TaNi3 (P63/mmc) by PBEsol => formation energy -0.37 eV/atom
TiCo2Ge (P4_2/mmc) by r²SCAN => net spin moment 0.50 μB per atom; vs lab value: TiCo2Ge (phase not stated): saturation moment per atom 0.485 μB (5 K, SQUID magnetometry)
zincblende magnesium telluride, at 4.5 GPa by HSE06 => volume 30.5 Å³ per atom; vs lab value: MgTe (P63mc) at ambient pressure: volume 32.42 Å³/atom (diffraction)
Ti2SnN (P63/mmc) by PET-MAD-S 1.6 (machine-learned potential) => lowest ω_opt(Γ) (< 0 if imaginary) 59.08 cm-1
La3Mg4Lu (P4/mmm) by SevenNet-l3i5 (machine-learned potential) => formation energy -0.09 eV/atom
27H-SiC (P3m1) by r²SCAN => calculated min. direct gap 3.491 eV; vs lab value: SiC (3C, F-43m): smallest direct gap 6.0 eV (298 K)
Lu2Pt2In (P4/mbm), at the lattice parameters of Y2Pt2In by PBEsol => mean distance to the closest neighbouring atom 2.876 angstrom, Lu-site bond length averaged over the 6 nearest neighbours 2.902 angstrom
Pt3AuPd2Cu6 (I4mm), +3% biaxial strain in the (100) plane by PBEsol => E(ε) − E(0) 13.54 meV atom⁻¹, average in-plane stress (tensile positive) 4.943 GPa